Calculated properties

## Cu2AlTe2I (I-4m2)
r2SCAN results
V/N: 27.4 Å^3/atom

## Ta3MoC4 (Pm-3m, cubic)
r2SCAN results
V/N: 10.9 Å^3/atom

## AuCu3-type MgPd3
r2SCAN results
V/N: 15.2 Å^3/atom

## tin monophosphide (P-3m1, trigonal)
r2SCAN results
V/N: 25.4 Å^3/atom

## Li63Al8N8 (P3m1, trigonal)
r2SCAN results
V/N: 18.7 Å^3/atom

## BiGe2O6 (P-31m), no spin
r2SCAN+rVV10 results
V/N: 11.3 Å^3/atom

## Ge11S14 (Amm2, orthorhombic)
r2SCAN+D4 results
V/N: 24.9 Å^3/atom

## CsRb3Ir4Ta4O24 (Pmm2, orthorhombic)
r2SCAN results
V/N: 15.2 Å^3/atom

## BaTaVO6 (Pmc2_1, orthorhombic)
r2SCAN+rVV10 results
V/N: 12.9 Å^3/atom

## TaW3B4 (Imm2, orthorhombic)
r2SCAN results
V/N: 10.5 Å^3/atom

## copper tantalum telluride (P-43m, cubic)
r2SCAN results
V/N: 26.5 Å^3/atom

## MgCr2O4 (Fd-3m)
r2SCAN+U results
V/N: 10.4 Å^3/atom
expt.: volume = 10.32 Å³/atom (293 K, diffraction)

## W2Si3As3SeS3 (P-6, hexagonal)
r2SCAN+rVV10 results
V/N: 21.5 Å^3/atom

## ordered BeTe0.25S0.75 (I-42m, tetragonal)
r2SCAN+rVV10 results
V/N: 16.1 Å^3/atom

## CaTi2NbIn2 (P4/mmm, tetragonal)
PBEsol results
V/N: 20.5 Å^3/atom

## YSbSe3 (Pnma, orthorhombic)
r2SCAN results
V/N: 26.6 Å^3/atom

## BeSc2S4 (Fd-3m, cubic)
r2SCAN results
V/N: 19.0 Å^3/atom

## MgSi(BO3)2 (R-3)
r2SCAN results
V/N: 8.2 Å^3/atom

## disodium tetrachloromercurate (Pbam, orthorhombic), no spin
r2SCAN+rVV10 results
V/N: 23.4 Å^3/atom

## NaBaH2F (Pnma, orthorhombic)
r2SCAN results
V/N: 16.9 Å^3/atom

## TiNb4W2Zn (P4mm, tetragonal)
r2SCAN results
V/N: 16.8 Å^3/atom

## SbAs3O6 (P2_1, monoclinic)
HSE06 results
V/N: 19.1 Å^3/atom

## NaYVWO6 (P21)
r2SCANh results
V/N: 11.4 Å^3/atom

## Ba2La4Mg3HfTa2O18 (P2_1/c, monoclinic)
r2SCAN results
V/N: 13.2 Å^3/atom